Simulation summary

rev-vdW-DF2 gives germanium selenide [C2/m] a volume of 25 Å³ per atom. Experiment gives GeSe (Pnma) a volume of 22.91 Å³/atom (diffraction).

Stillinger-Weber (force field) gives Cd4ZnSe3STe [C2] a volume of 27 Å³ per atom.

PBEsol gives the Mn-Fe-Co compound Mn2FeCo7 [P1] a volume of 11 Å³ per atom.

r²SCAN predicts that Pd2Sn [Pnma] has a volume of 17 Å³ per atom.

r²SCAN predicts that HfTi2GeO8 [Cmmm] has a volume of 11 Å³ per atom.

PBEsol gives the magnesium zinc phosphide MgZn2P2 [P-3m1] a volume of 17 Å³ per atom.

PET-OMAD-S (machine-learned potential) gives the scandium tungsten carbide Sc2W2C3 [C2/m] a volume of 13 Å³ per atom.

HSE06 predicts that the cesium thallium niobium telluride CsTl2NbTe4 [I-42m] has a volume of 41 Å³ per atom.